With r2SCAN meta-GGA, we obtain for CaCrF6 (R-3) an average volume per atom of 14.3 A^3/atom. Experimentally, it has a volume of 14.54 Å³/atom (diffraction).

Calculations on Pb3HgSe4 (P4/mmm, No. 123) with HISS yield an average volume per atom of 27.8 A^3/atom.

Calculations on BAl3SbAs3 (P3m1) with r2SCAN meta-GGA yield an average volume per atom of 22.2 A^3/atom.

With WC, we obtain for ZnV2O6 (Amm2, No. 38) (biaxial ε∥ = -1%, (001) plane) an average volume per atom of 14.7 A^3/atom. In experiments on unstrained ZnV2O6 (C2), the volume is 11.07 Å³/atom (diffraction).

Calculations on CsInBr2 (R-3m, No. 166) (biaxial ε∥ = +1.5%, (0001) plane) with mBEEF yield an average volume per atom of 44.8 A^3/atom.

Calculations on GeSb2Te4 (R3m, No. 160) with rVV10 yield an average volume per atom of 33.2 A^3/atom.

Calculations on CoCuPd8 (Cmmm) (at 9 GPa) with SevenNet-0 (machine-learned potential) yield an average volume per atom of 14.0 A^3/atom.

With DFT (PBEsol), we obtain for ZrMnPt (P4/nmm, No. 129) (remark: not the ground state) an average volume per atom of 16.7 A^3/atom.

With rev-vdW-DF2, we obtain for fluorite CdF2 (Fm-3m) (-0.75% uniaxial strain along [111]) an average volume per atom of 13.3 A^3/atom. Experiment gives unstrained CdF2 (Fm-3m) a volume of 13.03 Å³/atom (diffraction).

With DFT (PBEsol), we obtain for CaAg2GeS4 (I222, No. 23) an average volume per atom of 21.0 A^3/atom.

Calculations on HfAuCuZn (F-43m) with PET-OMat-S (machine-learned potential) yield an average volume per atom of 16.4 A^3/atom.

With optB88-vdW, we obtain for HfZrIr2As2 (P-4m2) an average volume per atom of 19.5 A^3/atom.

With r2SCAN meta-GGA, we obtain for Rb3AgO2 (Ibam, No. 72) an average volume per atom of 23.9 A^3/atom. In the lab, Rb3AgO2 (P212121) shows a volume of 24.55 Å³/atom (diffraction).

With PET-OMat-S (machine-learned potential), we obtain for TiNbMnRu (Cmm2, No. 35) an average volume per atom of 14.6 A^3/atom.

Calculations on InAsS (P21/m) (+2.4% uniaxial strain along [100]) with DFT (PBEsol) yield an average volume per atom of 21.6 A^3/atom.

Calculations on H4GeNCl3 (R3) (at 2 GPa) with DFT-LDA yield an average volume per atom of 14.4 A^3/atom.